{"compound": "Ba3HfO9SnZr", "space_group": "#156", "method": "MACE-MPA-0+D3(BJ) (machine-learned potential)", "energy of formation [eV/atom]": -3.2}
{"compound": "2H-tantalum(IV) selenide", "space_group": "#194", "method": "r2SCAN+D3(BJ)", "volume [Å³/atom]": 22, "lab value": "volume = 21.58 Å³/atom (diffraction)"}
{"compound": "AlGa3Rh4Y2", "space_group": "#38", "method": "r2SCAN meta-GGA", "computed band gap [eV]": 0.0}
{"compound": "rock-salt zirconium(III) nitride", "space_group": "#225", "system": "ε_biax = +1.5% in the (111) plane", "method": "TM", "resistivity times mean free path, ρλ (in the basal plane) [10⁻¹⁶ Ω m²]": 6.801, "resistivity times mean free path, ρλ (along c) [10⁻¹⁶ Ω m²]": 6.866, "energy relative to the unstrained cell [meV/atom]": 6.551, "mean in-plane stress, positive in tension [GPa]": 6.058}
{"compound": "palladium", "system": "+1.6% [111] uniaxial strain", "method": "MACE-MPA-0 (machine-learned potential)", "energy relative to the unstrained cell [meV/atom]": 2.276, "uniaxial stress, positive in tension [GPa]": 2.916}
{"compound": "BiNi6V", "space_group": "#123", "system": "ε_biax = -2% in the (001) plane", "method": "SevenNet-0 (machine-learned potential)", "lowest optical phonon at the zone centre (negative if imaginary) [cm⁻¹]": 44.64}
{"compound": "Cr2MnSe4", "space_group": "#2", "method": "SCAN+rVV10", "mean electron mass [m_e]": 0.82}
{"compound": "molybdenum(IV) selenide", "space_group": "#136", "method": "HSE06 hybrid DFT", "density of states within about 0.2 eV of the Fermi level [states/eV per atom]": 0.461}